compound, space group, system, method, remark, result, expt.
Bi2OS2, "P4/nmm, #129", "substitutional P on the S site (1-fold site), P doping level: 12.5%", HSE06+D3(BJ), -, calculated largest spacing between adjacent energy levels near the Fermi level 1.085 eV; calculated ε(lowest unoccupied) − ε(highest occupied) 0.000 eV, "undoped Bi2OS2 (tetragonal layered, CeOBiS2 type, P4/nmm): band gap 0.99 eV (powder, diffuse reflectance)"
Pt2Hf2S3Se5, "P3m1, #156", "substitutional Zr on the Hf site (site 2 of 2), 1 of 8 replaced", r2SCAN+D3(BJ), -, calculated largest spacing between adjacent energy levels near the Fermi level 0.367 eV; calculated ε(lowest unoccupied) − ε(highest occupied) 0.367 eV, -
chalcopyrite-type CuPN2, -, "substitutional Au on the P site, 1 of 8 replaced", SOGGA11, doubtful: it includes the strain energy of another functional's geometry, energy of substitution 6.65 eV, -
Ga8Te3SeS4, "P1, #1", "neutral Se-on-Te antisite defect (site 1 of 3), pure-element reservoirs, 32-atom supercell", r2SCAN+D4, -, defect formation energy -0.60 eV, -
Ir2CoZn, P4mm, "(110) surface, 7.6 Å film", BEEF-vdW, -, work function 5.21 eV, -
CaPb4S5, I4/m, -, r2SCAN, -, a-axis lattice constant 9.373 Å; lattice parameter c 5.930 Å, -
Bi3SbSe3Te3, "Cm, #8", "neutral Sb-on-Bi antisite defect (site 1 of 3), pure-element reservoirs, 30-atom supercell", SevenNet-l3i5 (machine-learned potential), doubtful: it includes the strain energy of another functional's geometry, defect formation energy 0.22 eV, -
Tl2Se5, C2/m, "(110) surface, 12.3 Å film", HSE06, -, surface energy per unit area 0.06 J m⁻², -